Simulation summary

We ran DFT (r2SCAN) on the 119Sn Mössbauer parameters of SnMn2NiO6 (P1, triclinic) and found that its chemical isomer shift of tin relative to SnO2 or CaSnO3 is 0.31 mm/s, its quadrupolar splitting for Sn is -0.40 mm/s, its electric field gradient Vzz at Sn is 4.36 ×10²¹ V/m² and its EFG asymmetry parameter η at the Sn site is 0.83.
We ran r2SCAN+U on NpIn2SrF8 (Pmmm, orthorhombic) and found that its electric field gradient Vzz at Sr is -2.60 ×10²¹ V/m², its EFG asymmetry parameter η at the Sr site is 0.78, its magnitude of the Sr quadrupole coupling constant is 19.2 MHz, its highest nuclear quadrupole resonance frequency of strontium is 3.03 MHz, its electric field gradient Vzz at In is 3.74 ×10²¹ V/m² and its EFG asymmetry parameter η at the In site is 0.45.
When NpTlKCl6 (P-31c, trigonal) is calculated with r2SCAN+U, the calculated min. direct gap is 2.35 eV and the calculated band-gap energy (incl. SOC) is 2.13 eV.
When urea (CH4ON2) is calculated with r2SCAN+rVV10, the second-order elastic constant C11 is 19.4 GPa, the second-order elastic constant C12 is 19.0 GPa, the second-order elastic constant C13 is 12.1 GPa, the second-order elastic constant C33 is 77.3 GPa, the second-order elastic constant C44 is 9.2 GPa and the second-order elastic constant C66 is 23.9 GPa. Experimentally, it has a C11 of 11.7 GPa (293 K, adiabatic constants), a C12 of 10.7 GPa (293 K, adiabatic constants), a C13 of 9.2 GPa (293 K, adiabatic constants), a C33 of 51 GPa (298 K, adiabatic constants), a C44 of 6.2 GPa (293 K, adiabatic constants) and a C66 of 10.6 GPa (293 K, adiabatic constants).
When Pd5TeSe8 (Cm) is calculated with DFT (r2SCAN), the calculated band gap Eg is 0.0 eV.
We ran DFT (r2SCAN) on Au4RhSc (C2/m, monoclinic) and found that its interband contribution to ε2 at 3 eV is 19 and its interband contribution to ε2 at 5 eV is 7.9.
When SnGeO3 (R-3, rhombohedral) is calculated with r2SCAN+rVV10, the average volume per atom is 15 Å^3/atom.
When Y5Pt2Au2 (Cmce) is calculated with DFT (r2SCAN), the absorption cross section per unit volume of a small sphere in water from 400 to 700 nm is 25 μm²/μm³ and the absorption cross section per unit volume of a small sphere in water from 700 to 1350 nm is 5.5 μm²/μm³.
We ran DFT (r2SCAN) on Mn2C (P-31m, trigonal) and found that its average volume per atom is 10 Å^3/atom.
We ran DFT (r2SCAN) on In3La2Si (Pmm2, orthorhombic) and found that its enthalpy of formation is -0.6 eV per atom.
When AuAgZr2 (P4mm, tetragonal) is calculated with DFT (r2SCAN), the average volume per atom is 20 Å^3/atom.
When Tm2HoK3S6 (C2/m, monoclinic) is calculated with r2SCAN+rVV10 (remark: 4f levels left out), the E above hull is 0.0 meV atom⁻¹ and the density ρ is 4.54 g/cm3.
When AlPdYb (Pnma, orthorhombic) is calculated with DFT (r2SCAN), the Fermi-level DOS projected onto Yb 5d orbitals (per eV per Yb atom) is 0.46, the Fermi-level DOS projected onto Yb 4f orbitals (per eV per Yb atom) is 1.37, the Fermi-level DOS projected onto Pd 4d orbitals (per eV per Pd atom) is 0.18 and the Fermi-level DOS projected onto Al 3p orbitals (per eV per Al atom) is 0.55.
We ran DFT (r2SCAN) on Mg3Pt4Ga (I4/mmm) and found that its electric field gradient Vzz at Ga is -0.63 ×10²¹ V/m², its EFG asymmetry parameter η at the Ga site is 0.00, its magnitude of the Ga quadrupole coupling constant is 2.60 MHz and its highest nuclear quadrupole resonance frequency of gallium is 1.30 MHz.
When Ra2LiIO6 (Fm-3m, cubic) is calculated with DFT (r2SCAN), the calculated band gap Eg is 2.9 eV.
When AuCo2Sc6 (Immm, orthorhombic) is calculated with DFT (r2SCAN), the Sc 3d electron count per atom (filled states) is 1.9, the barycentre of the filled part of the Sc 3d band referenced to the Fermi energy is -1.43 eV, the Co 3d electron count per atom (filled states) is 8.0, the barycentre of the filled part of the Co 3d band referenced to the Fermi energy is -1.85 eV, the Au 5d electron count per atom (filled states) is 9.5 and the barycentre of the filled part of the Au 5d band referenced to the Fermi energy is -5.16 eV.